Compound	Space group	System	Method	Result	measured
LiHg₂InTe₄ (lithium mercury indium telluride)	I4̄2m	-	r2SCAN+rVV10	computed lowest direct bandgap 0.79 eV	-
α-ThC₂	-	helium interstitial defect	r2SCAN	binding energy E_b of one inserted He atom -1.99 eV; volume change on inserting one He atom 6.9 Å³; ΔM_tot of the cell on adding one He atom 0.00 μB	-
Li2W2O7	P-1	-	G0W0@r2SCAN	lowest direct E_g^QP (G0W0 from r2SCAN) 6.02 eV; lowest direct bandgap relative to the fundamental bandgap (one-shot GW from r2SCAN) 0.07 eV	band gap 4.03 eV (powder, UV-Vis diffuse reflectance)
AlGaCuLiS₄	P222₁	(1 2 0) surface	r2SCAN+rVV10	specific surface energy 0.79 J/m2	-